Formula  Symmetry  Case  Theory  Remark  Result  lab value
Ru2CoAgAl4  No. 166  v_Al× defect (14-fold site), supercell size: 32 atoms, reference: pure elements  GGA-PBEsol  -  formation energy 2.8 eV  -
RuCo3  No. 187  (11-20) surface, d_slab = 7.7 Å  DFT-LDA  doubtful: it includes the strain energy of another functional's geometry  surface energy 3.2 J/m2  -
InAlPSb  R3m  (11-20) surface, 8.4 Å film  r2SCAN meta-GGA  -  ionization energy 5.1 eV  -
Hf4TiZn5  No. 123  (101) surface, d_slab = 12.6 Å  GGA-PBEsol  -  surface energy 2.2 J/m2  -
Ti2Rh  No. 139  (110) surface, d_slab = 4.3 Å  HSE06 hybrid DFT  -  calculated band gap 0.0 eV  bulk Ti2Rh (phase not stated): band gap = 0 eV (a metal, no gap)
Mn2As2Se5S3  P1  -  HSE06 hybrid DFT  -  net magnetic moment 0.4 μB/atom  -
Ti4TlIn3Sn4  No. 8  -  GGA-PBEsol  doubtful: the cell and its end members may not have kept one structure  energy of mixing from TiInSn and TiTlSn in the Cmcm structure 15.84 meV/atom  -
TiIr2RhAl4  R-3m  (11-20) surface, 8.5 Å film  HISS  not the ground state  net magnetic moment 0.1 μB/atom  -
MgPd5Zn2  No. 139  (100) surface, d_slab = 6.1 Å  r2SCAN+D3(BJ)+SOC  doubtful: it includes the strain energy of another functional's geometry  surface energy 1.9 J/m2  -
Ba5O4  No. 87  (100) surface, d_slab = 8.7 Å  MACE-MPA-0 (machine-learned potential)  -  surface energy 0.2 J/m2  -
zirconium disulfide (ZrS2)  No. 11  (100) surface, d_slab = 9.6 Å  HSE06 hybrid DFT  -  ionization energy 6.6 eV  ZrS2 (P-3m1): ionisation energy = 6.9 eV (single crystal, (001) face, photoemission threshold)
LiLuPdGe  No. 216  Zr_Lu defect, 1/8 substitution  optB88-vdW  doubtful: it includes the strain energy of another functional's geometry  substitution energy 0.8 eV  -
NbMo3  No. 225  Mn_Mo defect (next to 8 Mo), doped with 8.33% manganese  vdW-DF-cx  doubtful  density of states within about 0.4 eV of the Fermi level 0.562 states/eV per atom  -
SrV2O5  No. 11  Va_O× defect (next to 1 V), 32 atoms per supercell  DD-r2SCANH  -  calculated widest gap near the Fermi level 2.124 eV; calculated gap between filled and empty levels 2.124 eV; net spin moment of the cell 2 μB; largest spin moment on one atom 1.922 μB  -
Ge7Si4C3  No. 8  Sn_C defect (site 1 of 3), 1/9 substitution  GGA-PBEsol  doubtful: it relaxed to a cell whose proportions differ from the given one's by over 8%  density of states within about 0.4 eV of the Fermi level 0.097 states/eV per atom  -
BaMg6Sn2  No. 123  Al_Mg defect (14-fold site), 1/24 substitution  HSE06 hybrid DFT  -  density of states within about 0.4 eV of the Fermi level 0.291 states/eV per atom  -